Calculated properties

| Crystal | Space group | System | experiment | Functional | Remark | Result |
|---|---|---|---|---|---|---|
| Ca3V2O8 | C2/m | - | - | PET-OMat-S+D3(BJ) (machine-learned potential) | - | V/N 13.2 Å³ per atom |
| trigonal CoAuSn2 | #164 | - | - | DFT-PBEsol | - | B0 120 GPa |
| monoclinic Sc3In3Ga2N8 | #10 | ε_biax = +2.4% in the (010) plane | - | DD-r²SCANH | - | computed minimum direct energy gap 2.410 eV |
| hexagonal ZrZnCu | #187 | using the ZrAuCu cell parameters | - | DFT-PBEsol | - | ρph(300 K) in the ab plane 107.3 μΩ cm; electron mean free path (EMFP) at 300 K 2.662 nm |
| B1 titanium carbide | - | +1% axial strain in the [110] direction | unstrained TiC (Fm-3m): volume 10.13 Å³/atom (diffraction) | MS-B86bl | - | V/N 10.3 Å³ per atom |
| TiS | P63/mmc | -2.4% uniaxial strain along [1-100] | unstrained TiS (P63/mmc): volume 15.18 Å³/atom (diffraction) | r²SCAN+rVV10 | - | V/N 14.6 Å³ per atom |
| monoclinic Mg2Sn2GeO8 | #5 | - | - | DFT-HSE06 | - | computed bandgap 4.36 eV |
| CaSbO2Cl | P21/m | +1% biaxial strain in the (001) plane | - | GW (G0W0 from HSE06) | - | computed bandgap 5.46 eV |
| monoclinic NaAgAl2S2Te2 | #5 | - | - | DFT-r2SCAN | - | static k value 9.2 |
| hexagonal ScRh3 | #194 | - | - | MACE-MPA-0 (machine-learned potential) | - | B0 176 GPa |
| tetragonal MnIn | #123 | - | - | DFT-r2SCAN | doubtful; without LO-TO splitting | top zone-centre optical mode 192 1/cm |
| orthorhombic NaIn2Br3 | #71 | - | - | PET-MAD-S 1.6 (machine-learned potential) | - | V/N 33.0 Å³ per atom |